tetragonal Ga2AlSbAs2 (#119)
functional: GGA-PBEsol
volume: 25 Å³ per atom

monoclinic PtSTe (#8), Pm-ordered, unlike-pair fraction 50%
functional: PBE+D3(BJ)
volume: 20 Å³ per atom

alpha-BeCl2 (Ibam), -2% biaxial strain in the (100) plane
functional: r²SCAN+D3(BJ)
volume: 21 Å³ per atom
experiment: unstrained BeCl2 (Ibam): volume 22.58 Å³/atom (diffraction)

tetragonal TiWAgCu2 (#107)
functional: GGA-PBEsol
volume: 14 Å³ per atom

WMoSSe3 (P3m1)
functional: PBE+D3(BJ)
volume: 19 Å³ per atom

monoclinic CdPb2Te3 (#5)
functional: rev-vdW-DF2
volume: 35 Å³ per atom

orthorhombic HgPtO3 (#63), at 4 GPa
functional: MACE-MPA-0 (machine-learned potential)
volume: 12 Å³ per atom

CdO (P63/mmc)
functional: r²SCAN+D4
volume: 18 Å³ per atom
experiment: CdO (Fm-3m): volume 12.94 Å³/atom (diffraction)

orthorhombic FeNiB2 (#38)
functional: PET-OMat-S (machine-learned potential)
volume: 8 Å³ per atom

orthorhombic Ca2ZnO3 (#71), (001) biaxial strain, ε = +2.4%
functional: PET-OMat-S (machine-learned potential)
volume: 13 Å³ per atom

PrFe2Se4 (Cccm)
functional: GGA-PBE
volume: 24 Å³ per atom

trigonal Sn2PtS4Se2 (#164)
functional: rev-vdW-DF2
volume: 22 Å³ per atom